First-principles data

DFT-r2SCAN run on SrSiO2(OH)2 in Cc finished: mean atomic volume = 10.9 Å3/atom
DFT-r2SCAN run on InAs (indium arsenide) in P4₂/mnm finished: mean atomic volume = 30.0 Å3/atom; vs experiment: InAs (F-43m): volume = 27.79 Å³/atom (diffraction)
PBE0 run on CsTlSrPbF6 in Cmcm finished: mean atomic volume = 23.2 Å3/atom
DFT-r2SCAN run on Pd9Au2Hg2InSb2 in Cmmm finished: mean atomic volume = 17.8 Å3/atom
r2SCAN+rVV10 run on CuCl₂ (copper(II) chloride) in Pnnm finished: mean atomic volume = 21.1 Å3/atom; vs experiment: CuCl2 (C2/m): volume = 21.92 Å³/atom (diffraction)
r2SCAN+rVV10 run on Mg₅Rb₅CsBr₂Cl₁₄ in I4mm finished: mean atomic volume = 26.1 Å3/atom
r2SCAN+rVV10 run on BiSr₂LiTe in P6₃/mmc finished: mean atomic volume = 32.4 Å3/atom
DFT-HSE06 run on wurtzite GeSi in P6₃mc finished: mean atomic volume = 21.4 Å3/atom
DFT-r2SCAN run on WFeN₂ in P6₃mc finished: mean atomic volume = 10.5 Å3/atom
HSEsol run on V₂O₅ (vanadium pentoxide) in P4/n finished: mean atomic volume = 12.8 Å3/atom; vs experiment: V2O5 (Pmmn): volume = 12.91 Å³/atom (diffraction)
DFT-r2SCAN run on V₃₁YC₃₂ in Pm3̄m finished: mean atomic volume = 9.1 Å3/atom
DFT-r2SCAN run on InTa6C3Se6 in P31m finished: mean atomic volume = 19.6 Å3/atom